SrAuO2 (space group C2/m) by r2SCAN meta-GGA => bulk modulus 93 GPa
orthorhombic IrSi by DFT-LDA => near-Fermi-level density of states (DOS, window half-width ≈ 0.4 eV) 0.400 states/eV per atom
In$_{2}$BP$_{3}$ (space group I-4m2), +1.5% uniaxial deformation along [001] by SOGGA => average volume per atom 19.9 Å³ per atom
WCu$_{2}$MgO$_{6}$ (space group R3) by DFT (PBEsol) => ΔH$_{f}$ -1.60 eV atom⁻¹
TiZrSe$_{4}$ (space group P2/m), -1% uniaxial deformation along [010] by r2SCAN+D3(BJ) (remark: without LO-TO splitting) => maximum zone-center phonon frequency (no LO-TO splitting) 291 cm^-1
Zn$_{2}$PdSr (space group R3m) by DFT (PBEsol) => ρ(300 K) 16.6 μΩ-cm
WZrS$_{2}$Te$_{2}$ (space group P3m1), with the lattice vectors of TiWS$_{2}$Te$_{2}$ by vdW-DF2 => near-Fermi-level density of states (DOS, window half-width ≈ 0.2 eV) 0.441 states/eV per atom
hexagonal CdTe, +1% equibiaxial strain in (11-20) by r2SCANh+SOC => calculated band-gap energy 1.38 eV [experimental value: CdTe (P63mc): band gap = 1.47 eV (film, UV-Vis absorption)]
tetragonal perovskite PbBaO$_{3}$, +1% equibiaxial strain in (100) by PBE0 => calculated direct band gap 1.043 eV, ΔE vs. the undeformed cell 2.088 meV/atom, mean biaxial stress (tension positive) 2.092 GPa
AlGa$_{2}$ScN$_{4}$ (space group Pmm2), +3% uniaxial deformation along [100] by HSE12s => calculated band-gap energy 3.78 eV
ScHfB$_{4}$ (space group P6/mmm) by revTPSS => calculated band-gap energy 0.00 eV
HgMgLi$_{2}$F$_{6}$ (space group R3), +3% uniaxial deformation along [0001] by r2SCAN meta-GGA => length of lattice vector a 5.197 Å, c-axis length 14.46 Å, crystallographic density D$_{x}$ 5.198 g/cm³, mean nearest-neighbor separation 1.961 Å, minimum first-shell distance around Hg 2.236 Å, d$_{max}$ from Hg to its first coordination shell 2.404 Å